{"compound": "Ru7Co", "space_group": "Im-3m, No. 229", "system": "constrained to the Fe7Co lattice", "method": "DFT-PBE", "theoretical bandgap [eV]": 0.00}
{"compound": "ordered BaZr0.5Ti0.5O3", "space_group": "Fm-3m, No. 225", "method": "DFT-r2SCAN", "theoretical bandgap [eV]": 2.81, "expt.": "BaZr0.5Ti0.5O3 (alloy, Pm-3m): band gap = 3.3 eV (diffuse reflectance)"}
{"compound": "anti-CdCl2-type cesium monoxide", "space_group": "R-3m, No. 166", "method": "TPSS", "theoretical bandgap [eV]": 1.21, "expt.": "band gap = 2.0 eV"}
{"compound": "ordered Na2S0.5Se0.5", "space_group": "P4/mmm, No. 123", "system": "(001) biaxial strain, ε = +1%", "method": "GW (G₀W₀@PBE)", "theoretical bandgap [eV]": 3.86}
{"compound": "ordered Ga0.25Al0.75P0.5As0.5", "space_group": "Pm, No. 6", "system": "+2% (001) biaxial strain, out-of-plane dimension fixed", "method": "DFT-HSE06", "theoretical bandgap [eV]": 2.16}
{"compound": "CdZn2O3", "space_group": "Imm2", "system": "+1% biaxial strain in the (001) plane", "method": "DFT-PBEsol", "remark": "doubtful: the gap is so narrow that the bands may be crossed or inverted", "theoretical bandgap [eV]": 0.05}
{"compound": "Tl2Li2SnS4", "space_group": "Ibam, No. 72", "method": "DFT-PBEsol", "theoretical bandgap [eV]": 1.71}
{"compound": "anatase titania", "space_group": "I4_1/amd, No. 141", "method": "DFT (LDA)", "theoretical bandgap [eV]": 2.07, "expt.": "band gap = 3.2 eV (anatase, bulk)"}
{"compound": "LiO4Cl", "system": "sheet", "method": "PBE0@PBE", "theoretical bandgap [eV]": 8.83}
{"compound": "ordered Sn0.75Si0.25O2", "space_group": "Immm, No. 71", "system": "(001) biaxial strain, ε = +0.75%", "method": "HSE06@PBE", "theoretical bandgap [eV]": 3.12}
{"compound": "BaAl2ZrO6", "space_group": "P4/mmm", "method": "HSE06@PBE", "theoretical bandgap [eV]": 3.60}
{"compound": "Li4TaBiNb2O12", "space_group": "R3, No. 146", "method": "PBE0@PBE", "theoretical bandgap [eV]": 4.32}
{"compound": "BaTiO3", "space_group": "Amm2", "system": "-1.5% uniaxial strain along [001]", "method": "DFT-HSE06", "theoretical bandgap [eV]": 3.40, "expt.": "unstrained BaTiO3 (tetragonal, P4mm): band gap = 3.26 eV (298 K)"}
{"compound": "lead diiodide", "space_group": "Cmce, No. 64", "method": "PBE0@PBE", "theoretical bandgap [eV]": 3.59, "expt.": "PbI2 (2H, P-3m1): band gap = 2.53 eV"}
{"compound": "CuAu-ordered GaAlAs2", "space_group": "P-4m2", "system": "+2% biaxial strain in the (001) plane, other dimensions held", "method": "HSE06@PBE", "theoretical bandgap [eV]": 1.20}
{"compound": "cubic perovskite strontium hafnium oxide", "method": "DFT-HSE06", "theoretical bandgap [eV]": 5.30, "expt.": "band gap = 6.1 eV (cubic perovskite)"}
{"compound": "hexagonal tungsten silicide", "space_group": "P6_222, No. 180", "system": "(10-10) biaxial strain, ε = +1.5%", "method": "DFT-PBEsol", "remark": "doubtful: the gap is so narrow that the bands may be crossed or inverted", "theoretical bandgap [eV]": 0.03, "expt.": "WSi2 (hexagonal, P6222): band gap = 0.4 eV (film, from temperature dependence of resistivity, resistivity versus temperature)"}
{"compound": "R-phase BFO", "system": "at 4.5 GPa", "method": "DFT-HSE06", "theoretical bandgap [eV]": 3.23}
{"compound": "BeCdNCl", "space_group": "P3m1, No. 156", "method": "HSE06@PBE", "theoretical bandgap [eV]": 1.51}
{"compound": "RuSi2", "space_group": "Fm-3m, No. 225", "method": "AM05+SOC", "theoretical bandgap [eV]": 0.00}
{"compound": "cubic strontium nickel tungstate", "method": "PBE0", "theoretical bandgap [eV]": 4.73, "expt.": "Sr2NiWO6 (I4/m): band gap = 3.3 eV (powder, UV-vis diffuse reflectance)"}
{"compound": "Pb2HfSnO6", "space_group": "P4/m, No. 83", "method": "DFT-PBEsol", "theoretical bandgap [eV]": 2.26}
{"compound": "1T-hafnium(IV) selenide", "space_group": "P-3m1, No. 164", "method": "PBE+D3(BJ)", "theoretical bandgap [eV]": 0.27, "expt.": "band gap = 1.13 eV (CdI2 type, indirect, optical absorption)"}
{"compound": "InGaNSb", "space_group": "P3m1, No. 156", "system": "(0001) biaxial strain, ε = +1%", "method": "DFT (LDA)", "theoretical bandgap [eV]": 0.00}
{"compound": "Rb2InCuCl6", "space_group": "Fm-3m, No. 225", "system": "+2.4% (001) biaxial strain, out-of-plane dimension fixed", "method": "vdW-DF-C09", "theoretical bandgap [eV]": 0.25}
{"compound": "GaSbP6", "space_group": "R3m, No. 160", "method": "DFT-PBEsol", "theoretical bandgap [eV]": 0.00}
{"compound": "InB2N3", "space_group": "Fmm2, No. 42", "method": "GLLB-SC", "theoretical bandgap [eV]": 3.88}
{"compound": "InSbSeTe2", "space_group": "R3m, No. 160", "method": "r²SCAN+D4", "theoretical bandgap [eV]": 0.15}
{"compound": "ordered GeS0.5Se0.25Te0.25", "space_group": "Pm, No. 6", "system": "(001) biaxial strain, ε = +1%", "method": "GLLB-SC", "theoretical bandgap [eV]": 1.21}
{"compound": "ordered Cd0.5Zn0.5S", "space_group": "Ima2, No. 46", "method": "mBJ", "theoretical bandgap [eV]": 2.94}
{"compound": "CoVS2Br2", "system": "sheet", "method": "revPBE", "theoretical bandgap [eV]": 0.00}
{"compound": "Zn3SSe2", "space_group": "P3m1, No. 156", "system": "ε_[1-100] = +0.5%, uniaxial", "method": "HSE06@PBE", "theoretical bandgap [eV]": 2.46}